First-principles data

RhCuCsCl₆ in No. 5 / r2SCAN+rVV10 / energy above the convex hull 61 meV per atom / cohesive energy E_c 3.25 eV/atom / mass density 3.32 g/cm3
Tl₃TcSc₄ in No. 123 / DFT-r2SCAN / N(E_F) including spin-orbit coupling 0.61 per eV per atom
C₁₀H₆O₆ in No. 15 / r2SCAN+rVV10 / C 2p PDOS per atom integrated over occupied states 2.4 / occupied C 2p band center relative to the valence band maximum -5.44 eV / H 1s PDOS per atom integrated over occupied states 0.6 / occupied H 1s band center relative to the valence band maximum -7.09 eV / O 2p PDOS per atom integrated over occupied states 4.4 / occupied O 2p band center relative to the valence band maximum -4.88 eV
Al2Ge2O7 in P21/c / DFT-r2SCAN / ratio of bulk to shear moduli (K/G) 1.93 / compressional wave velocity 7.37 km/s / shear-wave speed c_s 4.08 km/s / average acoustic velocity 4.55 km/s / θ_Debye 602 K / κ_ph,min 1.7 W/(m·K)
Al₃Pt₄Y₂Si in No. 115 / DFT-r2SCAN / Im ε_inter at ħω = 3 eV 9.9 / Im ε_inter at ħω = 5 eV 8.3
BaFrAsSe₄ in No. 11 / r2SCAN+rVV10 / mean Fr Bader volume 43.7 Å^3 / mean Ba Bader volume 27.5 Å^3 / mean As Bader volume 17.1 Å^3 / mean Se Bader volume 37.8 Å^3
scheelite-type MoCaO₄ in No. 88 / DFT-r2SCAN / mean Ca Bader volume 11.6 Å^3 / mean Mo Bader volume 9.7 Å^3 / mean O Bader volume 14.1 Å^3
Al₂MnO₄ spinel / r2SCAN+U / C11 273 GPa / C12 162 GPa / C44 112 GPa [observed: C11 271.3 GPa (single crystal, Brillouin scattering), C12 164.8 GPa (single crystal, Brillouin scattering), C44 124.9 GPa (single crystal, Brillouin scattering)]
CrCuS₂ in No. 160 / DFT-r2SCAN / mean Cr spin magnetic moment including the spin polarization it induces 3 Bohr magnetons
Rb2SrNb6Cl18 in R-3 / r2SCAN+rVV10 / calculated minimum direct band gap 1.21 eV
Nb₄CuTe₂Se₆ in No. 12 / r2SCAN+rVV10 / total magnetic moment per atom 0.00 μB per atom
Pt₁₂CrV₃ in No. 123 / DFT-r2SCAN / mean atoms-in-molecules (AIM) charge on V 1.41 e / mean atoms-in-molecules (AIM) charge on Cr 1.15 e / mean atoms-in-molecules (AIM) charge on Pt -0.45 e
Nd₂V₂O₄(SeO₃)₄·H₂O in No. 15 / r2SCAN shifted to the HSE06 gap (remark: 4f levels left out) / direct-transition absorption onset at α = 1 × 10⁴ cm⁻¹ 3.82 eV / calculated onset energy in excess of the band gap E_g 0.42 eV / direct-transition absorption onset at α = 10 × 10⁴ cm⁻¹ 3.92 eV / α at 589 nm (direct transitions only) 0.00 per μm / photovoltaic efficiency limit of a 0.5 μm film from direct optical transitions 0.6 %
ScBaF₅ in No. 71 / DFT-r2SCAN / nearest-neighbour bond length d(Sc–F) 1.97 angstrom / nearest-neighbour bond length d(Ba–F) 2.54 angstrom
PuY₂Na₃O₆ in No. 12 / DFT-r2SCAN / electron effective mass along b 29 m0
P₂Te₂O₉ in No. 9 / GW (G0W0 from r2SCAN) / calculated band-gap energy 6.03 eV [observed: band gap 4.3 eV]
NpKRb₂S₄ in No. 10 / r2SCAN+rVV10 / calculated minimum direct band gap 0.88 eV / calculated E_g (with SOC) 0.73 eV
Al₃Pd₁₂Sb in No. 123 / DFT-r2SCAN / ΔH_f -0.55 eV/atom
C10H14CuN4O12 in P-1 / r2SCAN+rVV10 / effective valence band density of states (300 K) 7.9e+20 cm^-3 / separation of the two highest valence bands in the VBM spin channel 0.45 eV / absolute energy difference between the majority- and minority-spin VBMs 0.07 eV
Ca2RhPd in P4/mmm / DFT-r2SCAN / Im ε_inter at ħω = 0.5 eV 38 / Im ε_inter at ħω = 0.75 eV 26 / Im ε_inter at ħω = 1 eV 26 / Im ε_inter at ħω = 1.25 eV 27 / Im ε_inter at ħω = 1.5 eV 18 / Im ε_inter at ħω = 2 eV 10
TeS in P212121 / r2SCAN+rVV10 / calculated spin-orbit-corrected direct band-gap energy 1.12 eV
Sn₆Ir₇Ti₄ in No. 229 / DFT-r2SCAN / DOS at the Fermi level 0.36 per eV per atom
In₃AuPt₂Y₃ in No. 189 / DFT-r2SCAN / N(E_F) including spin-orbit coupling 0.42 per eV per atom
PdIrCa₆Sr₂ in No. 225 / DFT-r2SCAN / ΔH_f -0.26 eV/atom
PtMnCa₂O₆ in No. 12 / r2SCAN+U / ratio of bulk to shear moduli (K/G) 4.04 / compressional wave velocity 6.16 km/s / shear-wave speed c_s 2.66 km/s / average acoustic velocity 3.00 km/s / θ_Debye 401 K / κ_ph,min 1.3 W/(m·K)
Zn₁₁FeSc in No. 12 / DFT-r2SCAN / C11 137 GPa / C12 75.2 GPa / C13 68.7 GPa / C22 150 GPa / C23 79.4 GPa / C33 161 GPa
BiScOsO6 in P-31c / DFT-r2SCAN / plasma energy 1.44 eV / rms band velocity at the Fermi level 1.64 ×10⁵ m/s / ρ_0λ product 42.1 ×10⁻¹⁶ Ω m² / lowest free-carrier plasma energy 1.42 eV / maximum plasma frequency 1.47 eV / product of resistivity and electron mean free path along the most favourable axis 38.6 ×10⁻¹⁶ Ω m²
Cu₃Ca₂Si in No. 8 / DFT-r2SCAN / EFG tensor eigenvalue V_zz for Si 1.52 ×10²¹ V/m² / electric field gradient asymmetry η at the silicon nucleus 0.05
SrPtBi2 in Cmcm / r2SCAN+rVV10 / width of the hyperbolic frequency range 0.00 eV / mean imaginary dielectric constant ε₂ due to interband transitions at wavelengths of 800 to 2500 nm 31
Ga₃Zn₄CuSr₂ in No. 115 / DFT-r2SCAN / ΔH_f -0.34 eV/atom
In₃PdSr₂ in No. 194 / DFT-r2SCAN / perceptual lightness L* 78 / a* 0.00 / yellowness (b*) -2 / C* 2
NiMgSi₂ in No. 11 / DFT-r2SCAN / plasma energy 5.32 eV / rms band velocity at the Fermi level 7.52 ×10⁵ m/s / ρ_0λ product 13.8 ×10⁻¹⁶ Ω m² / lowest free-carrier plasma energy 2.97 eV / maximum plasma frequency 6.17 eV / product of resistivity and electron mean free path along the most favourable axis 10.4 ×10⁻¹⁶ Ω m²